Within DFT (LDA), Ga2O3 in Pbcn is found to have an atomic volume of 9.3 Å³/atom. Measurements on Ga2O3 (C2/m) find a volume of 10.44 Å³/atom (273 K, diffraction).
CoTa in Pmma (lattice fixed to that of TaIr) was studied in v2-sregTM, where its calculated VBM–CBM gap equals 0.00 eV.
MnFeRhGe in F-43m was studied in DFT-PBEsol, where its net spin moment equals 1.01 Bohr magnetons per atom.
MgRh2Ta in Fm-3m was studied in AM05, where its electronic DOS in a window of about ±0.2 eV centered on the Fermi energy equals 0.749 states/eV per atom and its ⟨vF⟩ equals 3.116 10⁵ m/s.
Within DFT-HSE06, In2SnS4 in Cmcm is found to have a calculated minimum direct band gap of 1.406 eV.
SnGe2SiTe8 in P-4 was studied in MACE-MPA-0 (machine-learned potential), where its heat of formation equals -0.05 eV/atom.
Within DFT-PBEsol, MnCo3 in P4/mmm (remark: doubtful) is found to have an electronic DOS in a window of about ±0.2 eV centered on the Fermi energy of 1.424 states/eV per atom.
K2MnGeF6 in R-3 (-2% biaxial strain in the (0001) plane) was studied in DFT-HSE06, where its (0001) out-of-plane strain equals 2.510 %.